We ran DFT-PBEsol on purple gold (AuAl2) (uniaxial ε_[001] = +1.6%, ε_⊥ = 0) (remark: without LO-TO splitting) and found that its highest Γ-point phonon frequency is 263 cm⁻¹.

We ran MS2 on NiSi (space group Pmmn) and found that its DOS within ~0.2 eV of E_F is 0.257 states/eV per atom and its mean carrier speed at the Fermi energy is 5.842 10⁵ m/s.

When MoCrB4 (space group P6/mmm) (uniaxial ε_[1-100] = +2.25%, ε_⊥ = 0) is calculated with DFT-PBEsol, the DOS within ~0.4 eV of E_F is 0.478 states/eV per atom and the largest atomic spin magnetic moment is 1.799 μ_B.

When ordered PbHf0.5Ti0.5O3 (space group P4/mmm) is calculated with DFT-PBE, the unit-cell edge length a is 5.733 angstrom, the cell length c is 4.093 angstrom, the theoretical density is 9.094 g/cm³ and the avg. NN distance r_NN is 2.171 angstrom.

When PbZnTe2 (space group P3m1) is calculated with rVV10, the enthalpy of formation is -0.26 eV per atom.

When Pt4Ni2Ge2Si (space group Amm2) is calculated with DFT-PBEsol, the unit-cell edge length a is 3.510 angstrom, the b-axis lattice constant is 11.09 angstrom, the cell length c is 6.447 angstrom, the theoretical density is 14.17 g/cm³, the avg. NN distance r_NN is 2.400 angstrom and the shortest Si–neighbor distance in the first coordination shell is 2.386 angstrom.

When TaNb3Te8 (space group P3m1) is calculated with PET-OMat-S (machine-learned potential) (remark: doubtful: it includes the strain energy of another functional's geometry), the enthalpy of formation is -0.39 eV per atom.

When Ba2ZrPbO6 (space group P4/mmm) (-1% biaxial strain in the (110) plane) is calculated with DFT-PBE, the V/N is 15.4 Å³ per atom.

We ran MACE-MPA-0 (machine-learned potential) on VMn2Hf (space group Fm-3m) and found that its longitudinal acoustic velocity (polycrystalline average) is 5.126 km/s, its transverse acoustic velocity v_T in polycrystalline form is 2.522 km/s and its elastic Debye temperature θ_D is 352.4 K.

When ordered Mg2Sn0.5Si0.5O4 (space group P3m1) ([0001] axis strained uniaxially by +1%) is calculated with DFT-PBEsol, the harmonic mean of the directional hole effective masses is 3.502 mₑ, the energy difference ΔE with respect to the unstrained lattice is 0.872 meV/atom and the axial stress under uniaxial loading (tensile positive) is 2.707 GPa.

We ran DFT-PBE on HfWO5 (space group I4mm) and found that its V/N is 19.7 Å³ per atom.

When cubic perovskite PbTiO3 (starting symmetry: Pmmm) is calculated with DFT-PBEsol, the V/N is 12.0 Å³ per atom. In experiments on PbTiO3 (P4mm), the volume is 12.62 Å³/atom (298 K, diffraction).

We ran DFT-PBE on Li3Mn2Zn3 (space group P4mm) and found that its V/N is 15.2 Å³ per atom.

We ran HSE03 on TlGaSTe (space group Fmmm) (at 1 GPa) and found that its calculated energy band gap is 0.00 eV.

When CoAg4Al7 (space group P2/m) (P = 4 GPa) is calculated with DFT (LDA), the calculated energy band gap is 0.00 eV.

We ran DFT-PBEsol on C15 NaAu2 (biaxially strained by -1.5% in the (001) plane, cell otherwise fixed) (remark: doubtful: it includes the strain energy of another functional's geometry) and found that its energy difference ΔE with respect to the unstrained lattice is -11.12 meV/atom.

When Sc2AlSb3 (space group P-6m2) is calculated with DFT-PBE, the theoretical density is 5.266 g/cm³, the avg. NN distance r_NN is 2.925 angstrom, the unit-cell edge length a is 4.184 angstrom, the cell length c is 10.03 angstrom and the average nearest-neighbor distance at the 6-coordinate Sb site is 2.938 angstrom.

When ordered Al0.75In0.25N (space group Pm-3m) ([110] axis strained uniaxially by -2%) is calculated with DFT (LDA), the energy difference ΔE with respect to the unstrained lattice is 5.666 meV/atom and the axial stress under uniaxial loading (tensile positive) is -9.642 GPa.

When RuCo11 (space group Pmm2) (under biaxial strain of -2% in the (001) plane) is calculated with DFT (r2SCAN), the magnetic moment is 1.64 μ_B/atom.

When HfZr2CN2 (space group I4mm) (biaxially strained by +2.4% in the (001) plane, cell otherwise fixed) is calculated with DFT (r2SCAN), the DOS within ~0.2 eV of E_F is 0.272 states/eV per atom.

We ran PET-OMat-S (machine-learned potential) on AuAsO2 (space group R-3m) and found that its V/N is 14.9 Å³ per atom.

When NaFeN (space group P6_3mc) (under biaxial strain of +0.5% in the (10-10) plane) is calculated with DFT-PBE, the lowest Γ-point phonon frequency excluding acoustic modes (imaginary reported as negative) is 50.99 cm⁻¹.

When GaAl2B3N6 (space group P3m1) is calculated with GW (G0W0 from PBE), the calculated energy band gap is 4.93 eV.

When ordered Cd0.5Zn0.5O (space group P3m1) (under biaxial strain of -1.2% in the (0001) plane) is calculated with LAK, the calculated energy band gap is 0.57 eV.

We ran DFT-PBEsol on Mg7PbSe6Te2 (space group Amm2) (uniaxial ε_[001] = +2.4%, ε_⊥ = 0) and found that its calculated minimum direct band gap is 1.991 eV.

We ran DFT-PBE on YInN2 (space group P3m1) and found that its calculated minimum direct band gap is 0.813 eV.

We ran MACE-MPA-0 (machine-learned potential) on TiSiO4 (space group C2) (under biaxial strain of +0.5% in the (100) plane) and found that its energy difference ΔE with respect to the unstrained lattice is 0.152 meV/atom and its mean biaxial stress (tension positive) is 0.276 GPa.

We ran DFT-PBE on LiHg3O2 (space group R-3m) and found that its DOS within ~0.2 eV of E_F is 0.239 states/eV per atom.

When VFe2 (space group P-3m1) is calculated with revTPSS, the magnetic moment is 0.70 μ_B/atom.

When ordered CdS0.25Se0.25Te0.5 (space group P3m1) (P3m1 ordering, 40% unlike pairs) is calculated with SevenNet-l3i5 (machine-learned potential), the V/N is 32.1 Å³ per atom.

When CuMg (space group Pm-3m) is calculated with optB88-vdW, the V/N is 15.5 Å³ per atom.

We ran DFT-PBE on face-centered cubic Pd and found that its elastic constant C44 is 62.65 GPa. Measurements on Pd (Fm-3m) find a C44 of 71.37 GPa (single crystal, 293 K, ultrasonic).